Calculated properties

| formula | symmetry | system | method | volume per atom [A^3/atom] | measured |
|---|---|---|---|---|---|
| BaPtSi3 | I4mm | - | PBEsol | 19 | - |
| rock-salt GaN | Fm-3m | - | PET-OMat-S (machine-learned potential) | 10 | GaN (P63mc): volume 11.52 Å³/atom (diffraction) |
| tolovkite (IrSbS) | P2_13 | - | PET-MAD-S 1.6 (machine-learned potential) | 19 | IrSbS (Pca21): volume 18.23 Å³/atom (diffraction) |
| orthorhombic Ta-Nb-Mo compound TaNb4Mo | Cmmm | +2% uniaxial strain along [100] | PET-OMAD-S (machine-learned potential) | 17 | - |